Within DFT (r2SCAN), monoclinic cobalt niobium oxide CoNbO4 (C2/m) is found to have a formation energy from the elements of -2.20 eV atom⁻¹. Within HSEsol, Cd3SnAsPSe2 (Pmm2) is found to have a formation energy from the elements of -0.43 eV atom⁻¹. rhombohedral CaPb(BO3)2 (R-3) was studied in DFT (r2SCAN), where its formation energy from the elements equals -2.35 eV atom⁻¹. Within DFT (r2SCAN), tetragonal Sr5O4Te (I-4) is found to have a formation energy from the elements of -2.63 eV atom⁻¹. rock-salt ScS was studied in DFT (r2SCAN), where its formation energy from the elements equals -2.11 eV atom⁻¹. When ScS (Fm-3m) is measured, the formation enthalpy is -413 kJ/mol (powder, 298 K, mass-loss Knudsen effusion). Within DFT (r2SCAN), Ti25W5N29 (P4/m) is found to have a formation energy from the elements of -1.65 eV atom⁻¹. Within r2SCAN+rVV10, monoclinic Na2H4TeO6 (C2/m) is found to have a formation energy from the elements of -1.38 eV atom⁻¹. Within DFT (r2SCAN), orthorhombic Bi2OF4 (Cmcm) is found to have a formation energy from the elements of -2.27 eV atom⁻¹. tetragonal CdIn2GeP4 (I-42m) was studied in r2SCAN+rVV10, where its formation energy from the elements equals -0.25 eV atom⁻¹. Al2S3 (R-3c) was studied in HSE06+D3, where its formation energy from the elements equals -1.25 eV atom⁻¹. When Al2S3 (P61) is measured, the formation enthalpy is -724 kJ/mol (single crystal, 298 K). Within r2SCAN+rVV10, tetragonal cesium magnesium tin selenide Cs2MgSnSe4 (I-42m) is found to have a formation energy from the elements of -1.19 eV atom⁻¹. Within DFT (r2SCAN), triclinic indium niobium molybdenum oxide InNbMo2O6 (P-1) is found to have a formation energy from the elements of -1.94 eV atom⁻¹. Within hybrid DFT (HSE06), tetragonal Au4Si5O12 (I-4) is found to have a formation energy from the elements of -1.99 eV atom⁻¹. orthorhombic lithium protactinium oxide LiPaO3 (C222_1) was studied in r2SCAN+rVV10, where its formation energy from the elements equals -3.36 eV atom⁻¹. Li4BaSrCaSi2N6 (P1) was studied in DFT (r2SCAN), where its formation energy from the elements equals -1.02 eV atom⁻¹. Within hybrid DFT (HSE06), cubic ThTaN3 is found to have a formation energy from the elements of -1.33 eV atom⁻¹.